Simulation summary

| Crystal | System | experiment | Functional | Remark | Result |
|---|---|---|---|---|---|
| HT-LiCoO2 | biaxially strained by +1.5% in the (0001) plane | unstrained LiCoO2 (rhombohedral layered, R-3m): highest zone-centre phonon 595 cm⁻¹ (Raman spectroscopy) | PET-OMAD-S (machine-learned potential) | without LO-TO splitting | highest zone-center phonon frequency 583 cm-1 |
| white tin (Sn) | at 3 GPa | - | PBEsol | - | lowest optical phonon at the zone centre (negative if imaginary) 47.11 cm⁻¹ |